{"formula": "PtPdSi", "sg": "P-62m", "xc": "r²SCAN+rVV10", "density of states within about 0.2 eV of the Fermi energy [states/eV per atom]": 0.172}
{"formula": "In2Al2PBi3", "sg": "Pmm2", "case": "on the lattice of In2Al2PSb3", "xc": "PBEsol", "remark": "doubtful", "density of states within about 0.2 eV of the Fermi energy [states/eV per atom]": 0.027}
{"formula": "Cs (cesium)", "sg": "Im-3m", "case": "under biaxial strain of +3% in the (111) plane, other dimensions fixed", "xc": "PBE+SOC", "density of states within about 0.2 eV of the Fermi energy [states/eV per atom]": 0.888, "average Fermi velocity [10⁵ m/s]": 7.195, "E_strained − E_unstrained [meV/atom]": 7.848, "mean in-plane stress (negative in compression) [GPa]": 0.481}
{"formula": "ordered MnGa0.75Al0.25", "sg": "Pmmm", "case": "using the Ti4Ga3Al cell parameters", "xc": "RPBE", "density of states within about 0.2 eV of the Fermi energy [states/eV per atom]": 0.799, "spin polarization near E_F [%]": -27.49, "largest local spin magnetic moment μ_spin [μB]": 3.366}
{"formula": "CoPt3GeSi3", "sg": "Pm", "xc": "r²SCAN+rVV10", "density of states within about 0.2 eV of the Fermi energy [states/eV per atom]": 0.271}
{"formula": "B20 PtAl", "sg": "P213", "xc": "PBE", "density of states within about 0.2 eV of the Fermi energy [states/eV per atom]": 0.179}
{"formula": "Ba2TiRuO6", "sg": "Amm2", "xc": "r2SCAN", "density of states within about 0.2 eV of the Fermi energy [states/eV per atom]": 0.145, "spin polarization near E_F [%]": -82.83}
{"formula": "Al3Cu3Ni2", "sg": "P-6m2", "case": "using the Pt2Cu3Al3 cell parameters", "xc": "PBEsol", "density of states within about 0.2 eV of the Fermi energy [states/eV per atom]": 0.527}
{"formula": "La2Au2GeIn", "sg": "P3m1", "case": "+3% [1-100] uniaxial strain, lateral dimensions fixed", "xc": "PBE", "density of states within about 0.2 eV of the Fermi energy [states/eV per atom]": 0.678, "E_strained − E_unstrained [meV/atom]": 7.310, "uniaxial stress σ (positive in tension) [GPa]": 2.972}
{"formula": "ZrSe2 (zirconium diselenide)", "sg": "Fm-3m", "xc": "PBEsol", "remark": "doubtful", "density of states within about 0.2 eV of the Fermi energy [states/eV per atom]": 0.499}
{"formula": "MoTaS3Se", "sg": "P3m1", "case": "biaxial ε_∥ = -2%, (0001) plane", "xc": "PBE+D3(BJ)", "density of states within about 0.2 eV of the Fermi energy [states/eV per atom]": 0.453, "E_strained − E_unstrained [meV/atom]": 12.74, "mean in-plane stress (negative in compression) [GPa]": -5.454}
{"formula": "rock-salt ScN", "sg": "Fm-3m", "xc": "revTPSS", "density of states within about 0.2 eV of the Fermi energy [states/eV per atom]": 0.023}
{"formula": "Mg2ReB6", "sg": "P6/mmm", "xc": "WC", "remark": "doubtful", "density of states within about 0.2 eV of the Fermi energy [states/eV per atom]": 0.317}
{"formula": "WNbS2Se2", "case": "2D slab, in-plane ε_xx = ε_yy = -0.75%", "xc": "r²SCAN+rVV10", "density of states within about 0.2 eV of the Fermi energy [states/eV per atom]": 0.610}
{"formula": "NiCoFe", "sg": "Amm2", "case": "biaxial ε_∥ = +3%, (001) plane", "xc": "PBE", "density of states within about 0.2 eV of the Fermi energy [states/eV per atom]": 0.939, "spin polarization near E_F [%]": -64.80, "largest local spin magnetic moment μ_spin [μB]": 2.547}
{"formula": "TaBiCa2O6", "sg": "P4/mmm", "xc": "r2SCAN", "remark": "doubtful", "density of states within about 0.2 eV of the Fermi energy [states/eV per atom]": 0.100}
{"formula": "Bh CoPt", "sg": "P-6m2", "xc": "LAK", "density of states within about 0.2 eV of the Fermi energy [states/eV per atom]": 0.797, "average Fermi velocity [10⁵ m/s]": 4.430, "spin polarization near E_F [%]": -67.14, "largest local spin magnetic moment μ_spin [μB]": 2.152, "measured": "CoPt (P4/mmm): ordered moment 1.7 μB (powder, for Co, neutron diffraction)"}
{"formula": "Pb2HfRuO6", "sg": "I4/m", "case": "+2.4% biaxial strain in the (110) plane", "xc": "PBEsol", "density of states within about 0.2 eV of the Fermi energy [states/eV per atom]": 0.301, "spin polarization near E_F [%]": -89.67, "largest local spin magnetic moment μ_spin [μB]": 1.358, "E_strained − E_unstrained [meV/atom]": 16.43, "mean in-plane stress (negative in compression) [GPa]": 8.357}
{"formula": "WZrSiN", "sg": "R3m", "case": "pressurized to 10 GPa", "xc": "r²SCAN+SOC", "density of states within about 0.2 eV of the Fermi energy [states/eV per atom]": 0.539, "average Fermi velocity [10⁵ m/s]": 3.860}
{"formula": "ScTiC2", "sg": "R-3m", "xc": "LAK", "density of states within about 0.2 eV of the Fermi energy [states/eV per atom]": 0.423, "average Fermi velocity [10⁵ m/s]": 6.011}
{"formula": "SnVTe4", "sg": "P3m1", "xc": "LDA", "density of states within about 0.2 eV of the Fermi energy [states/eV per atom]": 0.780, "spin polarization near E_F [%]": 52.50, "largest local spin magnetic moment μ_spin [μB]": 1.473}
{"formula": "ReSSe", "sg": "P-3m1", "case": "biaxial ε_∥ = +2%, (0001) plane", "xc": "PBE+D3(BJ)", "density of states within about 0.2 eV of the Fermi energy [states/eV per atom]": 0.652, "E_strained − E_unstrained [meV/atom]": 3.294, "mean in-plane stress (negative in compression) [GPa]": 1.621}
{"formula": "GaMoAs", "sg": "I4mm", "case": "biaxial ε_∥ = -0.8%, (110) plane", "xc": "r2SCAN", "density of states within about 0.2 eV of the Fermi energy [states/eV per atom]": 0.158, "average Fermi velocity [10⁵ m/s]": 3.666}
{"formula": "AlCuAg", "sg": "P3m1", "xc": "PBEsol", "remark": "doubtful: the k-mesh, or the interpolation on it, may be too coarse", "density of states within about 0.2 eV of the Fermi energy [states/eV per atom]": 0.295}
{"formula": "Cr2CaPAs", "sg": "I4mm", "xc": "TPSS", "density of states within about 0.2 eV of the Fermi energy [states/eV per atom]": 0.851, "spin polarization near E_F [%]": 23.23, "largest local spin magnetic moment μ_spin [μB]": 1.493}
{"formula": "RuSi2", "sg": "Fm-3m", "case": "using the NiSi2 cell parameters", "xc": "PBE", "density of states within about 0.2 eV of the Fermi energy [states/eV per atom]": 0.641, "average Fermi velocity [10⁵ m/s]": 6.175}
{"formula": "Sn2Si2CGe3", "sg": "Amm2", "case": "+1.5% [010] uniaxial strain, lateral dimensions fixed", "xc": "PBEsol", "density of states within about 0.2 eV of the Fermi energy [states/eV per atom]": 0.193, "E_strained − E_unstrained [meV/atom]": 1.450, "uniaxial stress σ (positive in tension) [GPa]": 1.647}
{"formula": "ScGe2InTe5", "sg": "P3m1", "xc": "LDA", "remark": "doubtful", "density of states within about 0.2 eV of the Fermi energy [states/eV per atom]": 0.162}
{"formula": "CsCl-type ruthenium aluminide", "xc": "PBEsol", "density of states within about 0.2 eV of the Fermi energy [states/eV per atom]": 0.785, "average Fermi velocity [10⁵ m/s]": 5.629}
{"formula": "CrMnLaGe2", "sg": "I-4m2", "xc": "PBE", "remark": "not the ground state", "density of states within about 0.2 eV of the Fermi energy [states/eV per atom]": 0.930, "spin polarization near E_F [%]": -37.24, "largest local spin magnetic moment μ_spin [μB]": 2.592}
{"formula": "Ni3Al (trinickel aluminide)", "sg": "Pm-3m", "case": "using the Ni3Sb cell parameters", "xc": "r2SCAN", "density of states within about 0.2 eV of the Fermi energy [states/eV per atom]": 0.641, "average Fermi velocity [10⁵ m/s]": 2.847, "spin polarization near E_F [%]": -62.01, "largest local spin magnetic moment μ_spin [μB]": 0.368, "measured": "unstrained Ni3Al (cubic Cu3Au type (L1_2), Pm-3m): ordered moment 0.075 μB (for Ni, magnetisation)"}
{"formula": "BiSb (bismuth antimonide)", "sg": "P6_3mc", "xc": "PBE+D3", "remark": "doubtful", "density of states within about 0.2 eV of the Fermi energy [states/eV per atom]": 0.236, "average Fermi velocity [10⁵ m/s]": 3.259}